Crystal & Symmetry & Case & Method & Remark & Result & experimental value \\
\hline
trigonal CaI2 & P-3m1, #164 & - & r2SCAN+rVV10 & - & enthalpy of formation -1.8 eV/atom & formation enthalpy -127.8 kcal/mol, or -1.847 eV/atom \\
MnFeRe2O8 & P1 & - & r2SCAN+U & - & maximum local magnetic moment 4.07 Bohr magnetons; saturation magnetization 0.00 T; energy of the lowest non-ferromagnetic order relative to the ferromagnetic state -11 meV per magnetic atom & - \\
CsBeAsO4 & Pna21 & - & r2SCAN0 & - & calculated smallest direct gap 7.48 eV; crystallographic density Dx 4.40 g/cm³; signed distance to the hull of all other phases (positive above) -63 meV/atom & - \\
tetragonal CuBa2NaO4 & I4/mmm, #139 & - & r2SCAN & - & net spin moment 0.0 μB/atom & - \\
monoclinic FeNa2IO6 & P21/c, #14 & - & HSE06 & - & maximum local magnetic moment 4.05 Bohr magnetons; saturation magnetization 0.00 T; energy of the lowest non-ferromagnetic order relative to the ferromagnetic state -35 meV per magnetic atom & - \\
TiVCN & P4/mmm & - & r2SCAN & - & enthalpy of formation -1.2 eV/atom & - \\
trigonal SnBaTeO6 & P312, #149 & - & r2SCAN & - & atomic volume 16 A^3/atom & - \\
cubic Co2ZnO4 & Fd-3m, #227 & - & r2SCAN & - & compression modulus 230 GPa & - \\
monoclinic Re2FeO8 & C2/m, #12 & - & r2SCAN+U+rVV10 & - & crystallographic density Dx 5.82 g/cm³; signed distance to the hull of all other phases (positive above) -26 meV/atom & - \\
rhombohedral SnCaO3 & R-3, #148 & - & r2SCANh & - & atomic volume 13 A^3/atom & volume 13.29 Å³/atom (diffraction) \\
hexagonal BeNi3V3Si2 & P-62m, #189 & - & r2SCAN & - & crystallographic density Dx 6.27 g/cm³; signed distance to the hull of all other phases (positive above) 89 meV/atom; atomization energy per atom 5.02 eV/atom; N(EF) 0.65 per eV per atom & - \\
orthorhombic MoZrGe & Pnma, #62 & - & r2SCAN & - & atomic volume 17 A^3/atom & - \\
ThCr2Si2-type Ni2LaAs2 & - & - & r2SCAN & - & enthalpy of formation -0.9 eV/atom & - \\
orthorhombic AlCuNa2As2 & Pccm, #49 & - & r2SCAN & - & crystallographic density Dx 4.08 g/cm³; signed distance to the hull of all other phases (positive above) -14 meV/atom; atomization energy per atom 3.11 eV/atom & - \\
monoclinic Ti3Li4O8 & C2, #5 & element: Li & the filling of voids (a learned potential's choice of filling) & - & lithium uptake in atoms per formula unit 1 & - \\
triclinic Ga2Be3B2S9 & P1, #1 & compare: mixture & BEEF-vdW & - & formation energy calculated with the BEEF-vdW functional -0.717 eV/atom; BEEF-vdW ensemble standard deviation of the formation energy 0.120 eV/atom; spread in the energy relative to the mixture of competing phases 24 meV/atom; ensemble fraction with E < E(competing-phase mixture) 2 % & - \\
monoclinic ZrCl4 & P2/c, #13 & - & PBE & - & crystallographic density Dx 2.16 g/cm³; atomization energy per atom 4.25 eV/atom & ZrCl4 (monoclinic, P2/c): density 2.803 g/cm³ (288 K) \\
CoFe2VO6 & R3 & - & r2SCAN & - & maximum local magnetic moment 3.70 Bohr magnetons; saturation magnetization 0.24 T; Fermi-level spin polarization magnitude 100 %; energy of the lowest non-ferromagnetic order relative to the ferromagnetic state -98.5 meV per magnetic atom & - \\
rock salt CsF & - & - & DD-r2SCANH with spin-orbit coupling & - & calculated bandgap 10.1 eV & band gap 10.0 eV \\
monoclinic GaBS3 & Cc, #9 & - & r2SCAN & - & calculated smallest direct gap 2.68 eV & - \\
AcZn2Si2 & I4/mmm & - & r2SCAN+rVV10 & - & net spin moment 0.0 μB/atom & - \\
SrIF & P4/nmm & - & r2SCAN & - & crystallographic density Dx 4.66 g/cm³; signed distance to the hull of all other phases (positive above) -47 meV/atom; atomization energy per atom 4.45 eV/atom & - \\
SmAgB4O8 & P21212 & - & r2SCAN & 4f levels left out & calculated bandgap 3.6 eV & - \\
V2MoSnH & Ama2 & - & r2SCAN & - & enthalpy of formation -0.1 eV/atom & - \\